DFT results

## ordered AlP0.5As0.25Sb0.25 in No. 25
GGA-PBE results
remark: doubtful
mh* (harmonic average over directions): 0.368 m0

## Pt3IrSi4 in No. 6
PET-OMat-S (machine-learned potential) results
lowest zone-centre optic mode frequency (negative when imaginary): 27.70 1/cm

## aluminum tantalate in No. 115
GGA-PBE results
theoretical bandgap: 3.08 eV

## BeGeS3 in No. 160, -1.6% biaxial strain in the (0001) plane
LDA results
V/N: 17.2 Å³/atom

## RhCoAl2 in P4/mmm
AM05 results
remark: doubtful: it includes the strain energy of another functional's geometry
formation enthalpy: -0.84 eV/atom

## NiCoB in No. 69
LDA results
DOS within ~0.2 eV of EF: 0.860 states/eV per atom
spin polarisation near the Fermi level: -13.22 %
largest local spin magnetic moment μ_spin: 0.526 μB

## ordered Sr0.5Ca0.5Zn2Bi2 in No. 10
SevenNet-l3i5 (machine-learned potential) results
remark: without LO-TO splitting
highest phonon wavenumber at q = 0 (without LO–TO splitting): 123 1/cm

## ordered Ge1.5Sn1.5N4 in No. 6, -2% uniaxial strain along [001]
GGA-PBE results
longest N bond length in the first coordination shell: 2.074 angstrom
average transverse strain: 0.560 %

## ordered Bi2Se1.5Te1.5 in No. 6
MACE-MPA-0+D3(BJ) (machine-learned potential) results
V/N: 30.6 Å³/atom

## NiPt in No. 187
GGA-PBE results
V/N: 13.6 Å³/atom

## HfTa2WC4 in R3m, -2% biaxial strain in the (0001) plane
GGA-PBEsol results
DOS within ~0.4 eV of EF: 0.299 states/eV per atom
ΔE vs. the undeformed cell: 18.60 meV per atom
⟨σ∥⟩ (tension positive): -13.64 GPa

## LaPO4 in Cmcm
SevenNet-l3i5 (machine-learned potential) results
V/N: 12.0 Å³/atom
experiment: LaPO4 (P21/c): volume = 12.79 Å³/atom (diffraction)

## Fe2Co7Ni in No. 156, +4.5% biaxial strain in the (0001) plane, other dimensions held
GGA-PBE results
mean NN distance: 2.512 angstrom
shortest Ni–neighbor distance in the first coordination shell: 2.530 angstrom
longest Ni bond length in the first coordination shell: 2.603 angstrom

## antimony triiodide, sheet, +1.6% biaxial strain in its plane
LDA results
E_vac − E_CBM: 4.17 eV

## LaPt2Si2 in No. 139
GGA-PBEsol results
V/N: 17.9 Å³/atom

## La2ScFeO6 in P4/mmm
r²SCAN results
DOS within ~0.2 eV of EF: 0.175 states/eV per atom
spin polarisation near the Fermi level: 16.56 %
largest local spin magnetic moment μ_spin: 3.710 μB